Calculated properties

| crystal | space group | case | method | remark | result | experiment |
|---|---|---|---|---|---|---|
| GeSi2 | P-3m1 | (0001) in-plane biaxial strain of -3% | r²SCAN | - | strain energy per atom 27.56 meV per atom; direction-averaged in-plane stress σip (positive for tension) -7.308 GPa | - |
| Pd2Tl3 | P-3m1 | (10-10) in-plane biaxial strain of -0.8% | PET-OMat-S (machine-learned potential) | - | strain energy per atom 0.609 meV per atom; direction-averaged in-plane stress σip (positive for tension) -0.544 GPa | - |
| tetragonal copper nitroprusside (FeCuC5N6O) | - | (001) in-plane biaxial strain of -1.2% | r²SCAN | - | net magnetization 0.07 μB per atom | - |
| K2AgLiTeSe | I212121 | - | r²SCAN | - | atomic volume 28.0 Å^3/atom | - |
| Hf2WS3Te3 | P3m1 | - | r²SCAN+rVV10 | - | atomic volume 24.5 Å^3/atom | - |
| HfAu2Mg | P4/mmm | - | GGA-PBEsol | without LO-TO splitting | highest Γ-point phonon frequency 243 cm-1 | - |
| ordered InSe0.5S0.5 | P2/m | - | vdW-DF-C09 | - | atomic volume 27.9 Å^3/atom | - |
| NiAs-type SnCu | P63/mmc | (10-10) in-plane biaxial strain of +2.4% | r²SCAN | without LO-TO splitting | highest Γ-point phonon frequency 202 cm-1 | - |
| In3GaTe2SeS | Cm | - | rVV10 | - | atomic volume 32.4 Å^3/atom | - |
| BaNi | P63/mmc | - | optB86b-vdW | doubtful | avg. Fermi velocity vF 2.137 10⁵ m/s | - |
| In8SnPb | C2/m | (010) in-plane biaxial strain of -1.6% | HSE | - | electronic DOS in a window of about ±0.2 eV centered on the Fermi energy 0.399 states/eV per atom; direction-averaged in-plane stress σip (positive for tension) -0.864 GPa | - |
| Ba2SrNa | Cmmm | - | LDA | - | ΔEf 0.03 eV/atom | - |
| KNa2P | Pmmn | (001) in-plane biaxial strain of -0.75% | GGA-PBEsol | - | strain energy per atom 0.315 meV per atom; direction-averaged in-plane stress σip (positive for tension) -0.245 GPa | - |
| HfTaVSi6 | P2 | - | vdW-DF-cx | doubtful: it includes the strain energy of another functional's geometry | ΔEf -0.51 eV/atom | - |
| YSc2InN4 | Cmmm | - | sX-LDA | - | electron effective mass m* 0.33 mₑ | - |
| beta-Ga2Se3 | Cc | - | LDA | - | atomic volume 23.5 Å^3/atom | volume = 24.56 Å³/atom (diffraction) |
| Ni2AgSb | Fm-3m | - | SCAN | - | atomic volume 14.3 Å^3/atom | - |
| Ba2BiNbO6 | R-3 | (0001) in-plane biaxial strain of -2% | HSE | - | calculated lowest direct bandgap 3.167 eV | Ba2BiNbO6 (double perovskite, R-3): smallest direct gap = 3.24 eV (film, UV-vis transmission and reflection) |
| In5NP3As | Imm2 | - | GGA-PBEsol | - | GH 31.36 GPa; Hill Young's modulus EH 82.21 GPa; Poisson's ratio νH in the Hill approximation 0.311; HV (empirical estimate) 4.735 GPa; speed of sound (longitudinal, polycrystalline) 4.631 km/s; shear sound speed (polycrystalline) 2.426 km/s | - |
| TaW2MoSi8 | Pmmm | - | PET-OMat-S (machine-learned potential) | - | lowest zone-centre optic mode frequency (negative when imaginary) 131.5 cm-1 | - |
| YGaAs2 | P-4m2 | - | r²SCAN | - | crystallographic density Dx 4.539 g/cm^3; ⟨dNN⟩ 2.580 Å; cell length a 4.216 Å; length of lattice vector c 6.349 Å; As-site bond length averaged over the 4 nearest neighbours 2.644 Å | - |
| BaSn2O3 | C2/c | - | GGA-PBEsol | - | bulk modulus K 44 GPa | - |
| Sr2IrRuFe2Pb4 | C222 | - | r²SCAN | doubtful | atomic volume 24.1 Å^3/atom | - |
| TaWAl2 | Pm | - | GGA-PBEsol | - | atomic volume 15.7 Å^3/atom | - |
| Ta5Zr | Cmmm | - | HSE | - | bulk modulus K 175 GPa | - |
| SrMg2Sn2 | I4/mmm | +2.4% uniaxial strain along [110] | GGA-PBEsol | without LO-TO splitting | highest Γ-point phonon frequency 247 cm-1 | - |
| wurtzite beryllium sulfide | - | - | RPA@r²SCAN | - | ΔEf -1.39 eV/atom | BeS (zincblende, F-43m): formation enthalpy = -56 kcal/mol (298.15 K, solution calorimetry) |
| Cd3PbSe4 | R3m | fixed Cd3HgSe4 cell | HSE | - | ⟨dNN⟩ 2.634 Å; Pb-site bond length averaged over the 4 nearest neighbours 2.868 Å | - |
| Mg2NiCu | Fm-3m | - | r²SCAN | - | cell length a 6.133 Å; crystallographic density Dx 4.919 g/cm^3; ⟨dNN⟩ 2.656 Å | - |
| Fe4Pt5 | I4/mmm | - | r²SCAN | doubtful: the cell is unstable against strain in DFT | stiffness matrix element C11 202.3 GPa; stiffness matrix element C12 266.8 GPa; stiffness matrix element C13 180.5 GPa; stiffness matrix element C33 254.9 GPa; stiffness matrix element C44 -570.5 GPa | - |
| CaNi3In2 | P6/mmm | - | PET-OMat-S (machine-learned potential) | - | atomic volume 18.0 Å^3/atom | - |
| Hf3S2Se3Te | Cm | - | GGA-PBEsol | doubtful: the gap is so narrow that the bands may be crossed or inverted | calculated lowest direct bandgap 0.189 eV | - |